Br₃CaLi (space group Pm3̄m)
functional: GGA-PBEsol
atomic volume: 34.4 A^3/atom

rock-salt scandium monosulphide (space group Fm3̄m), (110) in-plane biaxial strain of -1.5%
functional: r²SCAN
lowest zone-center optical phonon frequency (negative if imaginary): 315.8 cm⁻¹

Hf₂Si₄TaTi (space group Pmm2)
functional: MACE-MPA-0 (machine-learned potential)
atomic volume: 16.5 A^3/atom

YSc2GaN4 (space group R3m)
functional: PBE+D2
theoretical E_g: 0.57 eV

H₆LiPbTi (space group P4₂/mmc)
functional: PET-OMat-S (machine-learned potential)
highest Γ-point phonon frequency of the simulation cell: 1886 cm⁻¹
relative energy E_rel (reference: F4̄3m ordering): 39.93 meV atom⁻¹

zinc-blende ZnSe (space group F4̄3m)
functional: GW (G₀W₀@PBE)
theoretical E_g^dir: 2.124 eV
measured: band gap = 2.67 eV (300 K, direct)

Ag₂FeMnO₃ (space group P2₁2₁2₁)
functional: r²SCAN
net magnetization: 0.13 Bohr magnetons per atom

PbGe9 (space group Imm2)
functional: GFN1-xTB (tight binding)
Debye temperature derived from elastic moduli: 257.8 K

Cd₃S₂Se (space group P3m1)
functional: PW91
ΔH_f: -0.64 eV atom⁻¹

Al₂CoRu (space group Fm3̄m)
functional: r²SCAN
electronic DOS in a window of about ±0.2 eV centered on the Fermi energy: 0.380 states/eV per atom
Fermi velocity averaged over the Fermi surface: 6.042 10⁵ m/s

Co₃PdRuSi₁₀ (space group Imm2)
functional: MACE-MPA-0 (machine-learned potential)
ΔH_f: -0.39 eV atom⁻¹

VMo2GeSi5 (space group Cm)
functional: GGA-PBEsol
electronic DOS in a window of about ±0.2 eV centered on the Fermi energy: 0.347 states/eV per atom

CsCl-type AgLa (space group Pm3̄m)
functional: r²SCAN
remark: without LO-TO splitting
highest phonon wavenumber at q = 0 (without LO–TO splitting): 96 cm⁻¹

PbZrO₃ (lead zirconium oxide) (space group Pnma)
functional: MACE-MPA-0+D3(BJ) (machine-learned potential)
relative total energy (Amm2 phase taken as zero): -9.99 meV atom⁻¹

Si₄TaTi₂V (space group Pmmm)
functional: GGA-PBE
ΔH_f: -0.40 eV atom⁻¹

InGaN2 (space group P3m1), +2% biaxial strain in the (0001) plane
functional: GFN1-xTB (tight binding)
lowest zone-center optical phonon frequency (negative if imaginary): 78.67 cm⁻¹

CsLaNF (space group R3m), -1.5% uniaxial strain along [11-20]
functional: HSE06@PBE
theoretical E_g: 2.47 eV

HfSnGe2O8 (space group Cmm2)
functional: GGA-PBEsol
theoretical E_g: 1.79 eV

MgO₆Si₂Zn (space group Cm)
functional: r²SCAN
theoretical E_g^dir: 4.177 eV

Mo3Si5C8 (space group P3m1)
functional: PET-MAD-S 1.6 (machine-learned potential)
atomic volume: 11.2 A^3/atom

antiperovskite InLa₃N (space group Pm3̄m), (001) in-plane biaxial strain of -1.2%
functional: GGA-PBEsol
atomic volume: 25.5 A^3/atom
measured: unstrained InLa3N (Pm-3m): volume = 26.96 Å³/atom (diffraction)

Al₂Ga₃N₆Y (space group Cm)
functional: GGA-PBE
mass density: 4.891 g/cm^3
average nearest-neighbour interatomic distance: 1.942 Å
unit-cell parameter a: 10.83 Å
cell length b: 3.261 Å
c: 9.233 Å
lattice angle β of the conventional cell: 114.7 degrees

Te (tellurium) (space group P3₁21)
functional: GGA-PBEsol
bulk modulus K: 39 GPa
measured: bulk modulus = 23 GPa (298 K)

AgAlNiPt (space group Pmmm)
functional: LDA (VWN)
electronic DOS in a window of about ±0.2 eV centered on the Fermi energy: 0.276 states/eV per atom
Fermi velocity averaged over the Fermi surface: 3.932 10⁵ m/s

Nb₃P (space group I4̄2m), keeping the Mo₃P lattice
functional: GGA-PBEsol
average nearest-neighbour interatomic distance: 2.465 Å
Nb-site bond distance averaged over the first neighbor shell: 2.835 Å

AgCaLiS₂ (space group I4̄m2)
functional: GGA-PBEsol
lowest zone-center optical phonon frequency (negative if imaginary): -93.74 cm⁻¹

HfO₄Sn (space group Cmmm), +1.6% equibiaxial strain in (100), other strain components zero
functional: AM05
electron band mass: 0.29 m0

C₂N₂Ti₃V (space group Cm), (001) in-plane biaxial strain of -1.2%
functional: optB88-vdW
electronic DOS in a window of about ±0.2 eV centered on the Fermi energy: 0.424 states/eV per atom

HgMg₃O₄ (space group P2/m)
functional: SevenNet-0 (machine-learned potential)
lowest zone-center optical phonon frequency (negative if imaginary): -78.59 cm⁻¹

ScAlO₃ (scandium orthoaluminate) (space group R3c)
functional: GGA-PBE
hole conductivity effective mass (directional harmonic mean): 1.095 m0

As₃GaIn₄N₂ (space group R3m)
functional: PET-MAD-S 1.6 (machine-learned potential)
ΔH_f: -0.12 eV atom⁻¹

elemental gallium-I, at 2 gigapascals
functional: GGA-PBE
remark: without LO-TO splitting
highest phonon wavenumber at q = 0 (without LO–TO splitting): 235 cm⁻¹
measured: Ga (Cmce) at ambient pressure: highest zone-centre phonon = 246 cm⁻¹ (Raman scattering)